Calculated properties

formula, space group, method, volume [Å³ per atom], measured
monoclinic InGa4NAs4, No. 8, PET-OMAD-S (machine-learned potential), 20.8, -
tetragonal Nb5Mo4Al, No. 123, r2SCAN, 16.7, -
1T-TiS2, -, LDA, 17.4, volume = 19.14 Å³/atom (diffraction)
monoclinic HfSTe, No. 6, rev-vdW-DF2, 26.5, -
tetragonal V4AgS8, No. 119, r²SCAN+D3(BJ), 17.3, -
tetragonal Ba2Ag3Se2S2, No. 139, r2SCAN, 25.2, -
cubic Fe6GaGe, No. 225, PBEsol, 11.8, -
orthorhombic Ta4Ga2C, No. 55, r²SCAN+SOC, 15.7, -
BaYNO, Pca21, r2SCAN, 21.0, -
orthorhombic Ag3Zn6Ga2BO12, No. 23, MACE-MPA-0 (machine-learned potential), 12.4, -
SrAu6Ge, R-3m, r2SCAN, 22.1, -
Hf2PdP2, P63/mmc, MACE-MPA-0 (machine-learned potential), 16.9, -
triclinic Sr4Ni4Sb3AsN2, No. 1, MACE-MPA-0 (machine-learned potential), 21.1, -
orthorhombic Ba4TeSI2, No. 65, PBEsol, 38.1, -
tetragonal BaCaSc8Ga10, No. 139, PBEsol, 19.8, -
orthorhombic Hf3Sc3Au8, No. 38, HSE06, 19.1, -
tetragonal BaPb3Ca4Te8, No. 139, HSE06, 34.9, -
hexagonal HfTiSn, No. 189, PBEsol, 19.9, -
hexagonal Co6BGe2, No. 189, PBEsol, 10.4, -
Sc6IrAg5, Cmmm, PBEsol, 18.8, -
orthorhombic BaSnS3, No. 62, HSE06, 24.7, -
tetragonal RuPtNi2Al2, No. 99, PBEsol, 12.5, -
Ca3Nb3Ir6Al2Zn, F222, PBEsol+SOC, 18.9, -
monoclinic Nb4Pd3Pt9, No. 8, BEEF-vdW, 16.1, -
orthorhombic W2GeSi3, No. 71, r2SCAN, 13.8, -
monoclinic Li2IrI2Br4, No. 12, r²SCAN+D3(BJ), 26.8, -
monoclinic TaW4S8Se2, No. 8, rVV10, 19.4, -
orthorhombic W2PdPt5, No. 21, EAM (force field), 15.9, -
trigonal NiHf, No. 157, MACE-MPA-0 (machine-learned potential), 16.2, -
triclinic Hf2Nb2TaTi3C8, No. 1, MACE-MPA-0 (machine-learned potential), 11.2, -
monoclinic Ta2Nb4MoW5, No. 8, PET-MAD-S 1.6 (machine-learned potential), 16.9, -
monoclinic V2NiSi2, No. 12, r2SCAN, 12.5, -